DFT results

PBE gives NaPt3Al (P6/mmm) an atomic volume of 18 Å3/atom.

PBE predicts that trigonal N6Nb4TaZr (P3m1) (at 10 GPa) has a ΔV/V_0 of -3.075 %.

LDA predicts that HfSiC2 (Cm) (-3% biaxial strain in the (001) plane, other dimensions held) has an E_strain of 36.20 meV/atom and a mean in-plane stress (negative in compression) of -17.63 GPa.

PBE+D3(BJ) predicts that trigonal HfSe10Ti4 (P-3m1) has an a-axis lattice constant of 3.535 Å, a c-axis lattice parameter of 29.37 Å, a theoretical density of 6.060 g/cc, a mean nearest-neighbor separation of 2.569 Å, a shortest Ti–X distance (X in the first shell) of 2.551 Å and a maximum first-shell Ti–neighbour separation r_max of 2.553 Å.

LDA predicts that rhombohedral CCrNTi (R3m) has a magnetic moment of 0.2 μB per atom.

GFN1-xTB (tight binding) gives tetragonal As7In8P (I-42m) (at 1 GPa) an atomic volume of 27 Å3/atom.

PBEsol gives InB3N2P2 (P3m1) an atomic volume of 11 Å3/atom.

LDA predicts that monoclinic HfO2 (P2_1/c) has a theoretical density of 10.56 g/cc, a mean nearest-neighbor separation of 2.054 Å, an a-axis lattice constant of 5.037 Å, a b-axis length of 5.128 Å, a c-axis lattice parameter of 5.198 Å and an angle β between the conventional lattice vectors a and c of 99.59 deg. In experiments on it, the density is 10.108 g/cm³ (monoclinic, baddeleyite type, 298 K, X-ray density) and a = 5.116, b = 5.172, c = 5.295 Å (on the paper's own axes).